compound; space group; case; theory; Debye temperature derived from elastic moduli [K]; observed
LiSbS2; P-3m1, trigonal; -; GGA-PBEsol; 311.3; -
KBaI3; R-3; -; PET-OMat-S+D3(BJ) (machine-learned potential); 72.66; -
Ti2VPt; Fm-3m; -; GGA-PBEsol; 367.7; -
AlCuNi; P3m1, trigonal; -; GGA-PBEsol; 425.4; -
InBPSb; R3m, rhombohedral; -; r2SCAN meta-GGA; 361.2; -
AlInSc2N4; P2/m, monoclinic; -; DFT-LDA; 743.1; -
ZrSiC2; P63mc, hexagonal; -; GGA-PBE; 461.7; -
Hg3SeTe2; I-4m2, tetragonal; in the Cd3SeTe2 lattice; DFT-LDA; 133.7; -
NaBSe2; Amm2; -; GGA-PBE; 181.9; -
CsCl-type FeSi; -; -; MACE-MPA-0 (machine-learned potential); 743.9; FeSi (P213): Debye temperature 680 K (single crystal, from elastic constants, from measured low-temperature elastic constants)
Y2CN; R-3m, rhombohedral; -; GGA-PBE; 487.4; -
marcasite-type RuAs2; Pnnm, orthorhombic; -; r2SCAN meta-GGA; 486.8; -